DFT results

vdW-DF3-opt2 gives ordered Zn0.75Hg0.25Se [Amm2, no. 38] a volume of 25.7 Å³ per atom.

DFT-PBEsol gives ordered W0.375Mo0.625 [P-4m2, no. 115] a volume of 15.5 Å³ per atom.

HISS predicts that Cu2GeTe3 [Imm2, no. 44] (-2.25% uniaxial deformation along [001]) has a volume of 26.6 Å³ per atom.

hybrid DFT (HSE06) gives Ag3SO4F [P-43m, no. 215] (-2% uniaxial deformation along [110]) a volume of 14.3 Å³ per atom.

DFT-PBEsol predicts that Heusler InNi2Mg has a volume of 14.2 Å³ per atom.

Experiment gives unstrained InPt3 (Pm-3m) a volume of 15.86 Å³/atom (diffraction). DFT-PBEsol gives L12 InPt3 (ε_biax = -0.8% in the (111) plane) a volume of 15.8 Å³ per atom.

DFT-PBEsol gives AlCuOs [P4/nmm, no. 129] a volume of 13.0 Å³ per atom.

In experiments on SrB2O4 (Pbcn), the volume is 12.26 Å³/atom (293 K, diffraction). B3LYP predicts that SrB2O4 [Cccm, no. 66] has a volume of 11.0 Å³ per atom.

AM05 gives AgAuSr [P-1, no. 2] a volume of 24.0 Å³ per atom.

DFT (r2SCAN) predicts that Ga2STe2 [Cc, no. 9] has a volume of 29.3 Å³ per atom.

rVV10 predicts that H4SnP2F2 [C2/m, no. 12] (ε_biax = -3% in the (001) plane) has a volume of 14.2 Å³ per atom.

vdW-DF-cx gives SnIrSe4 [C2/m, no. 12] (ε_biax = +1.6% in the (100) plane) a volume of 23.8 Å³ per atom.

SevenNet-0 (machine-learned potential) gives YSbO2F2 [P-4m2, no. 115] a volume of 14.0 Å³ per atom.

DFT-PBEsol predicts that Nb2AlC [R-3m] (+1.5% biaxial strain in the (0001) plane) has a volume of 14.8 Å³ per atom.

PET-OMat-S (machine-learned potential) gives Al2CuMn [P4/mmm, no. 123] (remark: doubtful: it relaxed to a cell whose proportions differ from the given one's by over 8%) a volume of 12.9 Å³ per atom.

In experiments on unstrained AlN (P63mc), the volume is 10.43 Å³/atom (diffraction). rSCAN predicts that AlN [R3m, no. 160] (-0.8% uniaxial deformation along [0001]) has a volume of 10.3 Å³ per atom.

PET-OMAD-S (machine-learned potential) gives CdLiAs [P63mc, no. 186] a volume of 20.0 Å³ per atom.

SevenNet-0 (machine-learned potential) gives Pt3Ge [I4/mcm, no. 140] a volume of 15.7 Å³ per atom.

rVV10 predicts that InBiSb2S6 [Cm, no. 8] has a volume of 25.3 Å³ per atom.

As measured, ScS (Fm-3m) has a volume of 17.23 Å³/atom (diffraction). r2SCAN-L gives B1 ScS a volume of 17.6 Å³ per atom.

DFT (r2SCAN) predicts that ZrHf3CN3 [Pm-3m, no. 221] has a volume of 11.9 Å³ per atom.

r2SCAN+rVV10 predicts that Au2W3Ti3 [R32, no. 155] has a volume of 16.0 Å³ per atom.

HISS gives SrHfCoAs2 [I-4m2] a volume of 22.0 Å³ per atom.

r2SCAN+D3(BJ) predicts that Hf2PS2 [R-3m] has a volume of 20.3 Å³ per atom.

SevenNet-0 (machine-learned potential) gives InCu4Lu [F-43m, no. 216] a volume of 15.4 Å³ per atom.

DFT (r2SCAN) predicts that BaSe2S [P-421m, no. 113] has a volume of 28.2 Å³ per atom.

rigid-ion Morse (force field) gives ilmenite SnZnO3 a volume of 11.2 Å³ per atom.

MS0 predicts that InTl2KF4 [Pm, no. 6] has a volume of 21.2 Å³ per atom.

DFT (LDA) gives La2AsSe [P4/mmm, no. 123] a volume of 27.3 Å³ per atom.

DFT-PBEsol gives AlBP2 [Pmn21, no. 31] (+2.4% uniaxial deformation along [001]) a volume of 15.8 Å³ per atom.

DFT (r2SCAN) predicts that RhCoSi4 [I422, no. 97] has a volume of 13.0 Å³ per atom.

DFT-PBEsol gives Al2BP3 [I-4m2, no. 119] a volume of 17.2 Å³ per atom.